Computed values

chalcopyrite silver gallium diselenide by LDA → calculated band gap 0.15 eV [measured: band gap 1.8 eV (chalcopyrite, 298 K)]
indium niobate in I41/a, No. 88, keeping the BiNbO4 lattice by HSE06 → calculated band gap 3.54 eV
LaNi2AsN in Cmcm, No. 63 by PBEsol → calculated band gap 0.00 eV [measured: band gap 0 eV (metallic, no gap)]
NiCd3O4 in Pmmm, No. 47 by HSE06 → calculated band gap 1.13 eV
GaPSSe3 in P1, No. 1, keeping the AlPSSe3 lattice by r²SCANh → calculated band gap 2.59 eV
MgHg2S3 in Cc, No. 9, +3.6% strain applied along the [010] axis by HSE06 → calculated band gap 1.51 eV
FeI4 in Cmmm, No. 65 by SCAN+rVV10 → calculated band gap 0.00 eV
KTlH2I4 in I422, No. 97 by HSE06 → calculated band gap 4.01 eV
Ta2TiCo9 in P-3m1, No. 164 by HSE06 → calculated band gap 0.00 eV
CdNiC2O6 in R-3, No. 148, (0001) plane strained biaxially by +2%, remaining dimensions unchanged by TASK → calculated band gap 2.76 eV
MoRu3 in P63/mmc, No. 194 by vdW-DF3-opt1 → calculated band gap 0.00 eV
ditantalum silicide in P-3m1, No. 164 by HSE06 → calculated band gap 0.00 eV [measured: Ta2Si (I4/mcm): band gap 0 eV (metallic, no gap)]
Ba3Ca in P4/mmm, No. 123 by HSE06 → calculated band gap 0.00 eV
MgCd2Zn4O7 in Cm, No. 8 by optB88-vdW → calculated band gap 0.80 eV
FrCsPb2F6 in Fm-3m, No. 225, biaxially strained by -1.6% in the (111) plane by B3LYP → calculated band gap 4.40 eV
TiRhAs in F-43m, No. 216, -1% strain applied along the [111] axis by GW (G0W0@HSE06) → calculated band gap 1.36 eV
C2Si3 in Imm2, No. 44 by HISS → calculated band gap 0.00 eV
LuAlTa2O8 in P2/m, No. 10, keeping the ScAlTa2O8 lattice by HSE06 → calculated band gap 3.94 eV
cadmium titanium oxide in Cmc21, No. 36 by WC → calculated band gap 2.11 eV [measured: CdTiO3 (Pnma): band gap 2.8 eV (powder, diffuse reflectance)]
MgCd4TeS4 in Imm2, No. 44 by PBE0 → calculated band gap 2.40 eV
Ag2CuAl3 in Pm, No. 6 by r2SCAN → calculated band gap 0.00 eV
Al2AsSb in P-4m2, No. 115, biaxially strained by +1.2% in the (001) plane by r2SCAN → calculated band gap 1.05 eV
KAuF6 in R-3m by optPBE-vdW → calculated band gap 1.91 eV
Zn2Sn2Se3Te in Cm by HSE06 (remark: doubtful: it relaxed to a cell whose proportions differ from the given one's by over 8%) → calculated band gap 1.37 eV